LiBaMgAlSiN4 [I-4]; an estimate of Ce³⁺'s light (PBEsol ΔSCF and a learned potential's force constants); estimated Stokes shift of Ce³⁺: 0.22 eV; estimated width of each of Ce³⁺'s two emission bands at 300 K: 197 meV
CuZnRhO3 [R3m]; HSE06; volume: 11.8 Å³ per atom
half-Heusler HfPtSn; r2SCAN+rVV10; volume: 21.1 Å³ per atom; vs expt.: volume 20.94 Å³/atom (diffraction)
triclinic CsY3In2Se6 [P-1]; r2SCAN+rVV10; bulk modulus: 24 GPa
MgTiO2 [P63/mmc]; HSE06; calculated least direct gap: 2.24 eV
Nb4Co3NiSn4 [P-43m], (210) surface, no spin; r²SCAN; surface energy: 2.16 J/m²
triclinic LiYMo6Se8 [P1]; r²SCAN; shear modulus: 36 GPa; Young's modulus: 92 GPa
hexagonal TlAg3MgTiO6 [P-6c2]; HSE06; calculated least direct gap: 2.37 eV; calculated band gap with spin-orbit coupling: 2.32 eV; density: 7.06 g/cm³; energy above competing phases: 35 meV/atom
monoclinic ThHf2O6 [P2_1/c]; r²SCAN; electronic permittivity: 4.54; lowest optical vibration at Γ: 50 cm⁻¹; highest vibration at Γ, with the longitudinal shift: 779 cm⁻¹
Cr8PaTiSn7As7O48 [C2]; r2SCAN+U (remark: the magnetic order is undecided); lead of parallel spins over the best other order: -2 meV per magnetic atom
monoclinic TiTaVCo3Sn2Bi [Cm], (310) surface, no spin; r²SCAN (remark: may be polar); surface energy: 2.13 J/m²
YPt [P63/mmc]; BEEF-vdW; formation energy: -1.18 eV per atom; vs expt.: YPt (Pnma): formation enthalpy -1.078 eV/atom (powder, direct synthesis calorimetry at 1473 K)